PBEsol run on In2AlN3 [P-3m1], +2.4% uniaxial strain along [11-20], other dimensions held finished: effective mass of electrons = 0.12 m0
optB88-vdW run on monoclinic ordered PtS0.5Se1.5 [No. 8], (100)-plane biaxial strain: +1.6% finished: density of states N(E) averaged over approximately E_F ± 0.2 eV = 0.202 states/eV per atom
LDA run on tetragonal PbGeC2 [No. 115], at the lattice parameters of PbSiC2 finished: lowest zone-center optical phonon frequency (negative if imaginary) = 135.1 1/cm
r2SCAN run on orthorhombic ordered Ta0.5Nb1.5CN [No. 25] finished: density of states N(E) averaged over approximately E_F ± 0.2 eV = 0.532 states/eV per atom
SevenNet-0 (machine-learned potential) run on tetragonal Rb2Sn2O5 [No. 123] finished: lowest zone-center optical phonon frequency (negative if imaginary) = 81.25 1/cm
LDA run on cubic Ga3O4 [No. 227] finished: density of states N(E) averaged over approximately E_F ± 0.4 eV = 0.204 states/eV per atom
PET-OMat-S (machine-learned potential) run on cubic Ag2O [Pn-3m], +0.8% uniaxial strain along [110] (remark: without LO-TO splitting) finished: highest optical phonon frequency at Γ = 529 1/cm [expt.: unstrained Ag2O (Pn-3m): highest zone-centre phonon = 540 cm⁻¹ (powder, 300 K, far-infrared absorption)]
LDA run on Ga2AlN3 [I-4m2] finished: heat of formation = -1.12 eV atom⁻¹
LAK run on C15 ZrV2, (001)-plane biaxial strain: +2.4% finished: theoretical bandgap = 0.00 eV [expt.: unstrained ZrV2 (Fd-3m): band gap = 0 eV (a metal, no gap)]
SevenNet-0 (machine-learned potential) run on hexagonal NiPdAs [No. 189] finished: heat of formation = -0.20 eV atom⁻¹
PBE run on cubic hafnium(IV) nitride finished: hole effective mass m_h* harmonically averaged over directions = 0.508 m0
PBEsol run on tetragonal SnGe2S3 [No. 139] (remark: without LO-TO splitting) finished: highest optical phonon frequency at Γ = 224 1/cm
PBE run on LiRhCuBi [F-43m], on the lattice of LiRhPdBi finished: density of states N(E) averaged over approximately E_F ± 0.2 eV = 0.654 states/eV per atom, mean Fermi speed = 4.554 10⁵ m/s
PBE run on trigonal TaNbC [No. 156], P3m1 configuration, 17% heteroatomic pairs (remark: doubtful: it includes the strain energy of another functional's geometry) finished: relative energy taking the P3m1 atomic ordering with 33% unlike-species pairs as zero = 0.854 meV per atom
LDA run on WTiO4 [Cmmm], +4.5% uniaxial strain along [100] finished: density of states N(E) averaged over approximately E_F ± 0.2 eV = 0.639 states/eV per atom
HSE06@PBE run on AlBAs2, two-dimensional crystal finished: theoretical bandgap = 2.20 eV
PBEsol run on Sc3GaN4 [Pmmm], on the lattice of Sc3InN4 finished: B_0 = 158 GPa
r2SCAN run on L10 NiZn [P4/mmm], +1% uniaxial strain along [110] finished: density of states N(E) averaged over approximately E_F ± 0.2 eV = 0.291 states/eV per atom
PET-MAD-S 1.6 (machine-learned potential) run on monoclinic YLuSi2O7 [No. 5], -0.8% uniaxial deformation along [001] finished: volume per atom = 12.7 Å³/atom
PBEsol run on hexagonal diamond Sn [P63/mmc], -3% biaxial strain in the (11-20) plane, other dimensions held finished: average nearest-neighbor distance = 2.766 Å, shortest Sn–neighbor distance in the first coordination shell = 2.766 Å, maximum distance from Sn to its first-shell neighbors = 2.777 Å
r2SCAN run on K2TeBrF6 [Fm-3m], at 1 GPa finished: density of states N(E) averaged over approximately E_F ± 0.2 eV = 0.357 states/eV per atom
r2SCAN+rVV10 run on C15 ZrMo2 [No. 227], (001)-plane biaxial strain: +1.6%, cell clamped out of plane finished: density of states N(E) averaged over approximately E_F ± 0.2 eV = 0.528 states/eV per atom
r2SCAN run on cubic LaRu4P12 [No. 204], -0.5% uniaxial deformation along [001] finished: crystal density = 5.765 g/cc, average nearest-neighbor distance = 2.353 Å, shortest Ru–neighbor distance in the first coordination shell = 2.358 Å, maximum distance from Ru to its first-shell neighbors = 2.364 Å, mean transverse strain ε_trans = 0.125 %
r2SCAN run on orthorhombic CsAsCl4 [No. 65] (remark: doubtful) finished: hole effective mass m_h* harmonically averaged over directions = 1.971 m0
PBEsol run on w-BN [P63mc], +1% uniaxial strain along [0001] finished: static dielectric constant = 6.9 [expt.: unstrained BN (phase not stated): static permittivity = 4.15 (283 K, at 100 Hz)]
PBE+D4 run on rock-salt silver bromide (remark: without LO-TO splitting) finished: highest optical phonon frequency at Γ = 88 1/cm [expt.: highest zone-centre phonon = 85 cm⁻¹ (25 K, far-infrared reflection)]
PBE run on cubic calcium sulfate [No. 216], +1% uniaxial deformation along [001] finished: strain energy E_s = 0.086 meV per atom, uniaxial tensile stress (negative in compression) = 0.101 GPa
PBEsol run on face-centered cubic ruthenium finished: density of states N(E) averaged over approximately E_F ± 0.2 eV = 1.045 states/eV per atom, mean Fermi speed = 6.955 10⁵ m/s, arithmetic mean of the Voigt and Reuss shear moduli = 208.4 GPa, Hill Young's modulus E_H = 520.3 GPa, elastic constant C11 = 527.6 GPa, elastic constant C44 = 275.9 GPa [expt.: Ru (P63/mmc): shear modulus = 176 GPa; Ru (hcp, P63/mmc): Young's modulus = 432 GPa]
PBE+D3(BJ) run on rhombohedral ordered InP0.2As0.8 [No. 160] (remark: doubtful) finished: arithmetic mean of the Voigt and Reuss shear moduli = 23.85 GPa, Hill Young's modulus E_H = 62.92 GPa, elastic constant C11 = 93.89 GPa, elastic constant C12 = 46.33 GPa, elastic constant C13 = 33.78 GPa, elastic constant C33 = 105.6 GPa
r2SCAN run on monoclinic ordered Cd0.75Hg0.25S0.5Se0.5 [No. 8] finished: heat of formation = -0.63 eV atom⁻¹
PBEsol run on lonsdaleite silicon, (0001)-plane biaxial strain: +3% finished: volume per atom = 21.0 Å³/atom [expt.: unstrained Si (Fd-3m): volume = 20.02 Å³/atom (300 K, diffraction)]
SevenNet-l3i5+D3(BJ) (machine-learned potential) run on orthorhombic water [No. 20] finished: energy relative to the I41/amd phase = 5.89 meV per atom